[LDA] TaWCN (Cm), [010] axis strained uniaxially by +4.5%: density of states at the Fermi level = 0.099 states/eV per atom
[PBEsol] In2AlSb3 (P3m1): formation energy = -0.1 eV per atom
[r²SCAN] GaAl2InO6 (R3), +0.75% shear strain between [1-100] and [0001]: energy relative to the unstrained cell = 0.166 meV/atom, shear stress = 0.747 GPa
[PBEsol] CrTaO4 (I41md), spins alternating (001) planes: lattice constant a = 6.578 Å, lattice constant c = 5.956 Å, density = 7.652 g/cm³, mean distance to the nearest neighbour = 1.943 Å
[MACE-MPA-0 (machine-learned potential)] ScTaReZn (F-43m): bulk modulus = 171 GPa
[PBEsol] stannite Ag2ZnSnTe4, [001] axis strained uniaxially by -1.5%: lattice constant a = 6.274 Å, lattice constant c = 12.58 Å, density = 6.107 g/cm³, mean distance to the nearest neighbour = 2.686 Å, shortest distance from Ag to its first shell of neighbours = 2.712 Å, longest distance from Ag to its first shell of neighbours = 2.712 Å
[PBEsol] LiBO2 (P21/c), (001) in-plane biaxial strain of -1%: energy relative to the unstrained cell = 0.853 meV/atom, mean in-plane stress, positive in tension = -1.524 GPa
[PET-OMat-S (machine-learned potential)] CrNbC2 (P4/mmm) (remark: without LO-TO splitting): highest zone-center phonon = 615 cm⁻¹
[HSE06@PBE] AlGaO3 (R3c), (11-20) in-plane biaxial strain of +2%: computed band gap = 5.4 eV; vs lab value: AlGaO3 (alloy, R-3c): band gap 6.45 eV (film, XPS energy-loss onset)
[r²SCAN] Mg3Zn3Al4N8 (C2), -3% uniaxial strain along [010] (remark: doubtful): hole mass (harmonic mean over directions) = 1.162 m_e
[HSE06] Sc3InO6 (R3): computed band gap = 5.4 eV
[PBE] Si2CGe (P3m1), [0001] axis strained uniaxially by -2.25%: mean transverse strain = 0.949 %
[PBE] Li2ZnTiH8 (P-1), -1.5% uniaxial strain along [001] (remark: doubtful): hole mass (harmonic mean over directions) = 1.343 m_e
[MACE-MPA-0 (machine-learned potential)] MgSnSi2O7 (C2): formation energy = -2.6 eV per atom
[PBE] PbCl2 (Fm-3m), [110] axis strained uniaxially by +3%: computed band gap = 3.4 eV; vs lab value: PbCl2 (Pnma): band gap 4.86 eV (probably a direct gap, at an unstated temperature, from optical spectra, on microcrystals embedded in NaCl)
[PBE+U] NaLi5Mn3F18 (C2): lattice constant a = 14.95 Å, lattice constant b = 8.668 Å, lattice constant c = 4.816 Å, β of the conventional cell = 91.20 °
[PBE] CsCuCl3 (Pm-3m) (remark: doubtful): bulk modulus = 33 GPa; vs lab value: CsCuCl3 (distorted hexagonal perovskite, P6522): bulk modulus 17 GPa (300 K, synchrotron powder XRD in diamond anvil cell)
[LDA] BiCuSeO (P4/nmm), (110) in-plane biaxial strain of -3%: computed smallest direct gap = 0.356 eV
[PBE+D3(BJ)] Ga4Te2SeS (P3m1), (0001) in-plane biaxial strain of +1.2%: lowest optical phonon at the zone centre (negative if imaginary) = 20.94 cm⁻¹
[r²SCAN] CaFe3V4O12 (C2/m): largest spin moment on one atom = 3.700 μB
[AM05] CoTe2, sheet: density of states within about 0.2 eV of the Fermi level = 0.732 states/eV per atom
[PBEsol] Co3Al5 (Pm), +1% biaxial strain in the (001) plane: longest distance from Al to its first shell of neighbours = 2.866 Å, strain normal to the (001) plane = -0.649 %
[PBEsol] C (Fd-3m), -0.75% biaxial strain in the (111) plane: computed smallest direct gap = 5.436 eV; vs lab value: unstrained C (diamond, Fd-3m): smallest direct gap 7.0 eV (approximate, optical spectrum threshold)
[PBE+D3(BJ)] NbWMo2Se8 (Pmm2), (010) in-plane biaxial strain of +3%: volume = 21 Å³ per atom
[optB88-vdW] In2PSb (R3m), at a pressure of 6 GPa (remark: doubtful): density of states within about 0.2 eV of the Fermi level = 0.049 states/eV per atom
[MACE-MPA-0+D3(BJ) (machine-learned potential)] MgZn2Se3 (P3m1): shear modulus (Hill average) = 20.67 GPa, Young's modulus (Hill average) = 55.47 GPa, elastic constant C11 = 89.24 GPa, elastic constant C12 = 48.43 GPa, elastic constant C13 = 36.91 GPa, elastic constant C33 = 104.0 GPa
[PBE+U] GeTiO4 (P63): computed smallest direct gap = 4.456 eV
[AM05] Au (Fm-3m): density of states at the Fermi level = 0.276 states/eV per atom, mean Fermi velocity = 13.81 10⁵ m/s, elastic constant C11 = 178.1 GPa, elastic constant C12 = 157.0 GPa; vs lab value: C11 192.3 GPa (single crystal, 300 K, adiabatic), C12 157 GPa (fcc, single crystal, 298 K)
[LDA] RuCo4Si10 (R-3m), [0001] axis strained uniaxially by +3%: computed band gap = 0.0 eV
[PBE] B32 NaTl, (110) in-plane biaxial strain of +1%: density of states within about 0.2 eV of the Fermi level = 0.430 states/eV per atom, mean Fermi velocity = 6.538 10⁵ m/s, energy relative to the unstrained cell = 0.623 meV/atom, mean in-plane stress, positive in tension = 0.353 GPa
[PBE+D3(BJ)] GaB3N3P (P3m1): electron effective mass = 0.47 electron masses
[LAK] BiSb5Te9, sheet: electron affinity = 4.3 eV